According to DFT (LDA), Mg3Sb2 in P-3m1 has a V/N of 25 Å^3/atom. In the lab, it shows a volume of 26.18 Å³/atom (diffraction). At the rMS-RPBEl level, Ga₂InPSb₂ in P3m1, #156 shows a V/N of 28 Å^3/atom. According to optB88-vdW, Ge₃PbSi₂ in P3m1, #156 has a V/N of 26 Å^3/atom. According to PET-OMat-S (machine-learned potential), P₄Zr₃ in I-43d, #220 has a V/N of 18 Å^3/atom. At the PET-MAD-S 1.6 (machine-learned potential) level, In2Ga3As4P in I-4m2 shows a V/N of 24 Å^3/atom. According to DFT (r2SCAN), Ba3PdO4 in I4/mmm has a V/N of 18 Å^3/atom. According to DFT-PBEsol, ordered AuIn₀.₅Ga₀.₅Se₀.₅Te₁.₅ in P1, #1 (at a pressure of 6 GPa) has a V/N of 25 Å^3/atom. At the DFT-PBEsol level, CrAl in Pm-3m (remark: not the ground state) shows a V/N of 14 Å^3/atom. At the DFT-PBEsol level, AgAlCd₂Te₄ in I-42m, #121 (at a pressure of 1.5 GPa) shows a V/N of 31 Å^3/atom. At the r²SCAN+SOC level, AuIn₂SbSn₂ in R-3m, #166 shows a V/N of 26 Å^3/atom. At the r²SCAN+rVV10 level, Nb2S in P4/nmm (+1% uniaxial strain along [110]) shows a V/N of 17 Å^3/atom. At the DFT-PBEsol level, BeSe₂Zn in I-42d, #122 shows a V/N of 19 Å^3/atom. At the vdW-DF3-opt1 level, Mg2CdPd3Zn2 in Immm shows a V/N of 15 Å^3/atom. At the DFT-PBEsol level, MgO₄S in I-4, #82 shows a V/N of 17 Å^3/atom. In the lab, MgO4S (Pnma) shows a volume of 11.35 Å³/atom (diffraction). According to HISS, TiCr2 in Fd-3m has a V/N of 13 Å^3/atom. In experiments on TiCr2 (P63/mmc), the volume is 14.05 Å³/atom (diffraction). At the DFT (r2SCAN) level, Sc2S in P-3m1 (+3.6% uniaxial strain along [1-100]) shows a V/N of 21 Å^3/atom. According to DFT (LDA), NbS₃TeTi in P3m1, #156 has a V/N of 20 Å^3/atom. At the DFT-PBEsol level, BCaRu₂Zn₂ in P4/mmm, #123 shows a V/N of 16 Å^3/atom. According to HSE06+D3(BJ), C₆N₄ in P2₁/c, #14 (at a pressure of 0.5 GPa) has a V/N of 15 Å^3/atom. According to DFT-PBEsol, BaSrPdGa in R3m has a V/N of 35 Å^3/atom. At the DFT-PBEsol level, ordered Sc₀.₅In₀.₅N in I4₁/amd, #141 (at a pressure of 10 GPa) shows a V/N of 11 Å^3/atom. According to DFT (LDA), Pd₅TeY in P4/mmm, #123 has a V/N of 17 Å^3/atom. According to r²SCAN+D3(BJ), AsCu₄ in I4/m, #87 has a V/N of 12 Å^3/atom. According to DFT-PBEsol, L12 CrPd₃ (under uniaxial strain of -1% in the [001] direction) has a V/N of 14 Å^3/atom. According to r²SCAN+D3(BJ), Ca₃O₆Sc₂ in I4/mmm, #139 has a V/N of 14 Å^3/atom. According to PET-OMat-S (machine-learned potential), spinel CdGa₂O₄ has a V/N of 12 Å^3/atom. According to DFT (r2SCAN), C₂HfMo₃N₂ in P-3m1, #164 has a V/N of 11 Å^3/atom. According to DFT-PBEsol, La4Ru4Si3Ge in I4mm (at 1 GPa) has a V/N of 21 Å^3/atom. At the r²SCAN+SOC level, MoRh₆Sn in P4/mmm, #123 shows a V/N of 15 Å^3/atom. According to DFT (LDA), CaF₆Sn in P312, #149 (at a pressure of 8 GPa) has a V/N of 12 Å^3/atom. At the DFT (r2SCAN) level, PdAuCuSn2 in P3m1 shows a V/N of 19 Å^3/atom. According to DFT (r2SCAN), NaBaAgSnS4 in I-4 (at 3 GPa) has a V/N of 24 Å^3/atom.